DFT results

With vdW-DF3-opt2, we obtain for Ta3Mo2 (space group R-3m) a theoretical band gap of 0.00 eV. Calculations on Cd2SnGeAs4 (space group I-4, #82) with r2SCANh+SOC yield a theoretical band gap of 0.36 eV. With DFT-LDA, we obtain for CrCuTe4 (space group P2/m, #10) ((100) plane strained biaxially by -3%) a theoretical band gap of 0.00 eV. Calculations on Sn2Ge3SeTe4 (space group R3m, #160) ((11-20) plane strained biaxially by -2.4%) with HSE yield a theoretical band gap of 0.26 eV. With r2SCAN+rVV10, we obtain for LaRhP (space group I41md) (-2.4% uniaxial strain along [110]) a theoretical band gap of 0.00 eV. As measured, unstrained LaRhP (I41md) has a band gap of 0 eV (a metal, no gap). With HSE, we obtain for hafnium titanate (space group P2/c, #13) (cell parameters taken from HfZrO4) a theoretical band gap of 4.15 eV. Measurements on HfTiO4 (orthorhombic, Pbcn) find an optical gap of 3.42 eV (film, annealed, indirect allowed transition, XPS Hf:Ti 0.38:0.62, optical absorption). With AK13, we obtain for RaMgPH (space group P3m1, #156) ((0001) plane strained biaxially by +1%) a theoretical band gap of 3.22 eV. With r2SCAN+rVV10, we obtain for iron(II) carbodiimide (space group R-3m, #166) (cell parameters taken from MnCN2) (remark: doubtful: the run may have ended in a false, metastable or unconverged electronic or spin state) a theoretical band gap of 0.00 eV. Calculations on β-cuprous iodide (space group P-3m1, #164) with DFT-LDA yield a theoretical band gap of 1.42 eV. Measurements on CuI (F-43m) find a band gap of 3.1 eV (approximate value). With r2SCANh, we obtain for GaAlSb2 (space group P2_1/m, #11) a theoretical band gap of 0.70 eV. With HSE, we obtain for Sc3InO (space group Pmmm) a theoretical band gap of 0.00 eV. With HSE, we obtain for SnHfSi2O8 (space group C2/m) a theoretical band gap of 4.76 eV. With HSE, we obtain for GeBi2Te4 (space group R-3m, #166) (P = 1.5 GPa) a theoretical band gap of 0.85 eV. As measured, GeBi2Te4 (R-3m) at ambient pressure has a band gap of 0.2 eV. Calculations on NaLiSrSiO4 (space group I-4, #82) (-3% biaxial (001) strain at constant perpendicular cell length) with B1WC yield a theoretical band gap of 6.59 eV. With BEEF-vdW, we obtain for AlInWO6 (space group P312, #149) a theoretical band gap of 2.18 eV. Calculations on Ga4BAs5 (space group I-4m2, #119) with HSE yield a theoretical band gap of 1.21 eV.